KCaLaH6 [P-6] was studied in the RPA on formation and cohesion (on PBE's orbitals), where its formation energy by the RPA equals -0.53 eV per atom.
InCa3 [#225] was studied in the RPA on formation and cohesion (on PBEsol's orbitals) (remark: from fcc In), where its formation energy by the RPA equals -0.18 eV per atom.
Cl4O2F6 [#2] was studied in the RPA on formation and cohesion (on PBEsol's orbitals), where its formation energy by the RPA equals -0.23 eV per atom and its cohesive energy by the RPA equals 1.28 eV per atom.
Within the RPA on formation and cohesion (on PBE's orbitals), gamma-NiZrH3 is found to have a formation energy by the RPA of -0.40 eV per atom and a cohesive energy by the RPA of 3.77 eV per atom.
Within the RPA on formation and cohesion (on PBEsol's orbitals), SnSr [#63] (remark: from white Sn) is found to have a formation energy by the RPA of -0.76 eV per atom.
orthorhombic NiTiSi was studied in the RPA on formation and cohesion (on PBEsol's orbitals) (remark: from hcp Ti), where its formation energy by the RPA equals -0.79 eV per atom.
Within the RPA on formation and cohesion (on PBEsol's orbitals), Cu2Li10BN5 [#166] is found to have a formation energy by the RPA of -0.50 eV per atom and a cohesive energy by the RPA of 3.32 eV per atom.
Within the RPA on formation and cohesion (on PBEsol's orbitals), VTiC2 [#166] (remark: from hcp Ti) is found to have a formation energy by the RPA of -0.72 eV per atom.
As measured, ScP (Fm-3m) has a formation enthalpy of -343 kJ/mol (298 K, Knudsen effusion at 1767-2209 K) and a cohesive energy of 1062 kJ/mol (heats of formation). NaCl-type scandium phosphide was studied in the RPA on formation and cohesion (on PBE's orbitals), where its formation energy by the RPA equals -1.61 eV per atom and its cohesive energy by the RPA equals 5.13 eV per atom.
Within the RPA on formation and cohesion (on PBEsol's orbitals), beryllium silicon nitride [#92] is found to have a formation energy by the RPA of -1.28 eV per atom and a cohesive energy by the RPA of 5.58 eV per atom.
manganese tetraphosphide [#9] was studied in the RPA on formation and cohesion (on PBEsol's orbitals) (remark: from α-Mn), where its formation energy by the RPA equals -0.38 eV per atom.
CaBe2Ge2-type Pt2LaGe2 was studied in the RPA on formation and cohesion (on PBEsol's orbitals), where its formation energy by the RPA equals -0.97 eV per atom.
rocksalt-derived NbMg2N3 [#12] was studied in the RPA on formation and cohesion (on PBEsol's orbitals), where its formation energy by the RPA equals -1.09 eV per atom.
Within the RPA on formation and cohesion (on PBEsol's orbitals), BaPtSn3 [I4mm] (remark: from white Sn) is found to have a formation energy by the RPA of -0.76 eV per atom.
Within the RPA on formation and cohesion (on PBEsol's orbitals), L10 CdPd is found to have a formation energy by the RPA of -0.48 eV per atom and a cohesive energy by the RPA of 2.71 eV per atom.
Al3PdSc2 [#166] was studied in the RPA on formation and cohesion (on PBEsol's orbitals), where its formation energy by the RPA equals -0.71 eV per atom and its cohesive energy by the RPA equals 4.11 eV per atom.
Within the RPA on formation and cohesion (on PBEsol's orbitals), GaScLa2O6 [#148] is found to have a formation energy by the RPA of -3.32 eV per atom.
barium tetraborate [#5] was studied in the RPA on formation and cohesion (on PBEsol's orbitals), where its formation energy by the RPA equals -2.80 eV per atom and its cohesive energy by the RPA equals 6.18 eV per atom.
Within the RPA on formation and cohesion (on PBEsol's orbitals), NbLiN2 [#62] is found to have a formation energy by the RPA of -0.92 eV per atom.
Within the RPA on formation and cohesion (on PBEsol's orbitals), Zn2SrAs2 [#164] (remark: from grey As) is found to have a formation energy by the RPA of -0.77 eV per atom.
Within the RPA on formation and cohesion (on PBEsol's orbitals), MgPd [P4/mmm] is found to have a formation energy by the RPA of -0.75 eV per atom and a cohesive energy by the RPA of 3.20 eV per atom.
CaBeVN3 [Cc] was studied in the RPA on formation and cohesion (on PBEsol's orbitals), where its formation energy by the RPA equals -1.02 eV per atom and its cohesive energy by the RPA equals 5.05 eV per atom.
ScY5O9 [#8] was studied in the RPA on formation and cohesion (on PBEsol's orbitals), where its formation energy by the RPA equals -3.83 eV per atom and its cohesive energy by the RPA equals 6.85 eV per atom.
Within the RPA on formation and cohesion (on PBEsol's orbitals), Ni2CaGe2 [#139] is found to have a formation energy by the RPA of -0.50 eV per atom.